First-principles data

AlRuO4 in C2/m
functional: r²SCAN
theoretical density: 5.47 g/cm^3
E_hull (compound itself excluded from the hull): 27 meV/atom
cohesive energy (E_coh): 5.51 eV per atom

TlAgCdS2 in No. 119
functional: r²SCAN
V/N: 24.1 Å³/atom

vanadium(III) bromide in No. 12
functional: r2SCAN+U+rVV10
formation energy from the elements: -1.04 eV per atom
experiment: VBr3 (R-3): formation enthalpy -433.5 kJ/mol, or -1.123 eV/atom (298 K)

lithium metathioborate in No. 122
functional: r2SCAN+rVV10
V/N: 14.6 Å³/atom

Ag2In2GeS6 in No. 9
functional: G0W0 from r2SCAN (with r2SCAN's spin-orbit coupling added)
calculated lowest direct energy gap at the G0W0 level including spin–orbit interaction: 2.19 eV
calculated energy difference between the lowest direct and fundamental quasiparticle gaps (G₀W₀ including spin–orbit coupling): 0.00 eV

CsCr3Bi5 in No. 38
functional: r²SCAN
V/N: 31.6 Å³/atom

Sr2NbO3N in No. 4
functional: r2SCANh
V/N: 14.8 Å³/atom

K2FeVS4 in No. 93
functional: HSE06
calculated energy band gap: 1.84 eV

Co2Pd2Pt in No. 92
functional: r²SCAN
net spin moment: 1.05 Bohr magnetons per atom

Fe2TaTe4 in No. 121
functional: r²SCAN
formation energy from the elements: -0.19 eV per atom

La5Re2N9 in No. 139
functional: r²SCAN
theoretical density: 8.40 g/cm^3
E_hull (compound itself excluded from the hull): 59 meV/atom
cohesive energy (E_coh): 6.05 eV per atom
electronic DOS g(EF): 0.11 per eV per atom

SrRu2O6 in P-31m
functional: r²SCAN
largest site-resolved magnetic moment: 1.41 Bohr magnetons
saturation magnetization: 0.00 T
energy by which FM order is favored over the best competing order: -207 meV per magnetic atom
experiment: ordered moment 1.425 μB (for Ru, 7.5 K, neutron powder diffraction)

NiCuZn3Sb3 in No. 156
functional: r²SCAN
K0: 78 GPa

Sc6WO12 in No. 148
functional: r²SCAN
V/N: 11.3 Å³/atom
experiment: volume 11.66 Å³/atom (diffraction)

sodium tetrafluoroberyllate in No. 121
functional: r2SCAN+rVV10
net spin moment: 0.00 Bohr magnetons per atom

LuYCl6 in No. 146
functional: r²SCAN
ε_elec from r2SCAN: 2.87